r2SCAN+D3(BJ) predicts that PtSeTe (P-3m1) has a density of states within about 0.4 eV of the Fermi level of 0.330 states/eV per atom.
r2SCAN+rVV10 predicts that the (0001) surface of Co2Pt3Ni (P-3m1) (film thickness 12.9 Å) (remark: doubtful) has a spin polarisation near the Fermi level of -60.35 %.
DFT (PBEsol) gives the (110) surface of Ni3Cu (P4/mmm) (film thickness 7.0 Å) a magnetic moment of 0.45 μB per atom.
r2SCAN+D3(BJ) gives PtTa2S6 (C2/m) a density of states within about 0.4 eV of the Fermi level of 0.099 states/eV per atom.
DFT-LDA predicts that the (10-10) surface of Hf3AuCu2Zn3 (P-62m) (film thickness 12.0 Å) has a density of states within about 0.2 eV of the Fermi level of 0.927 states/eV per atom.
r2SCAN+D3(BJ) predicts that an arsenic dopant on a sulfur site (site 4 of 4) in TaWS4 (R3m) (site fraction 1/16) has a substitution energy of 2.51 eV.
HSE06 hybrid DFT gives a zinc dopant on a zirconium site in rock-salt ZrC (Fm-3m) (site fraction 1/16) a density of states within about 0.4 eV of the Fermi level of 0.200 states/eV per atom.
r2SCAN+rVV10 predicts that an aluminum dopant on a vanadium site in scheelite ScVO4 (site fraction 1/8) has a calculated widest gap near the Fermi level of 2.266 eV and a calculated gap between filled and empty levels of 0.000 eV. As measured, undoped ScVO4 (I41/amd) has an optical gap of 3.49 eV (77 K, lowest band of the luminescence excitation spectrum).
r2SCAN meta-GGA gives Si6CSn3Ge2 (C2) a calculated band gap of 0.00 eV.
r2SCAN meta-GGA gives an arsenic dopant on a phosphorus site in RbKAuP (Ama2) (site fraction 1/8) a lattice constant a of 6.329 Å, a lattice constant b of 7.522 Å, a lattice constant c of 10.06 Å, a mean distance from the doped site to its 2 nearest neighbours of 2.509 Å and a change in volume per atom of 0.689 %.
PET-OMAD-S (machine-learned potential) predicts that BaLaNiO4 (Cmcm) has a volume of 13.6 Å³ per atom.
BEEF-vdW gives a neutral Ge vacancy (site 6 of 6) in SnGe6Si (R3m) (32-atom cell) a density of states within about 0.4 eV of the Fermi level of 0.150 states/eV per atom.
HSE06 hybrid DFT predicts that a silver dopant on a molybdenum site in alpha-MoTe2 (site fraction 1/8) has a calculated gap between filled and empty levels of 0.000 eV.
r2SCAN meta-GGA predicts that the neutral lanthanum self-interstitial in LaHfCo10 (Pmmm) (24-atom host supercell, chemical potentials taken from the elemental phases) has a formation energy of 4.45 eV.
r2SCAN meta-GGA gives MoMnGaC (P6_3mc) a lattice constant a of 2.991 Å and a lattice constant c of 12.68 Å.
r2SCAN meta-GGA gives Ta4Nb4AsP7 (Cm) a lattice constant a of 15.23 Å, a lattice constant b of 3.353 Å and a lattice constant c of 11.94 Å.
DFT (PBEsol) predicts that K2LiAgSe2 (P-4m2) has a bulk modulus of 29 GPa.
HSE06 hybrid DFT gives the (010) surface of FeIrB (Fdd2) (9.7 Å film) a magnetic moment of 1.04 μB per atom.
N12-SX gives S substituting for O (3-fold site) in RbLiZnO2 (C2/m) (12.5% S) a calculated widest gap near the Fermi level of 3.731 eV and a calculated gap between filled and empty levels of 3.731 eV.
r2SCAN meta-GGA predicts that a neutral Ag-on-Ge antisite in Ag2SnGeTe4 (Fmm2) (32-atom cell, from the pure elements) has a formation energy of 0.27 eV.
GW (G0W0 from r2SCAN) predicts that the (100) surface of CoPTe (Pca21) (11.6 Å film) has a calculated smallest direct gap of 0.827 eV.
DFT (PBEsol) predicts that the (100) surface of KScRu2O6 (Imm2) (8.4 Å film) (remark: doubtful) has a work function of 4.52 eV.
r2SCAN meta-GGA gives the (10-10) surface of MgYAl4 (P-3m1) (film thickness 14.3 Å) a work function of 3.46 eV.
DFT (PBEsol) predicts that the (101) surface of Fe2Ir3Zn (P4/mmm) (7.8 Å film) has a calculated band gap of 0.00 eV.
r2SCAN+SOC gives a phosphorus dopant on a nitrogen site (4-fold site) in Hf4N5 (I4/m) (site fraction 1/20) a density of states within about 0.4 eV of the Fermi level of 0.186 states/eV per atom.
DFT (PBEsol) predicts that a tellurium dopant on a selenium site in YScSe2 (R-3m) (site fraction 1/14) has a density of states within about 0.4 eV of the Fermi level of 0.546 states/eV per atom.
optB88-vdW+U gives a platinum dopant on a manganese site in MgMn2O4 (Fddd) (site fraction 1/8) a net spin moment of the cell of 3.002 μB and a largest spin moment on one atom of 3.796 μB.
TM predicts that a gold dopant on a palladium site in PdPtNi2Ge2 (P4mm) (site fraction 1/4) has a density of states within about 0.4 eV of the Fermi level of 0.297 states/eV per atom.
rMS-RPBEl predicts that the (101) surface of ScTi4Ir5 (P4/mmm) (film thickness 8.7 Å) (remark: doubtful) has a density of states within about 0.2 eV of the Fermi level of 0.654 states/eV per atom.
HSE06 hybrid DFT predicts that Hf2Ni4ZnAl (P-3m1) (remark: doubtful: it includes the strain energy of another functional's geometry) has a formation energy of -0.53 eV per atom.
HSE06 hybrid DFT predicts that the (010) surface of ScGaAl (Pnma) (8.1 Å film) has a work function of 4.19 eV.
WC gives a neutral phosphorus monovacancy in SrBe2P2 (I4/mmm) (25-atom host supercell, chemical potentials taken from the elemental phases) (remark: doubtful: it includes the strain energy of another functional's geometry) a formation energy of 3.15 eV.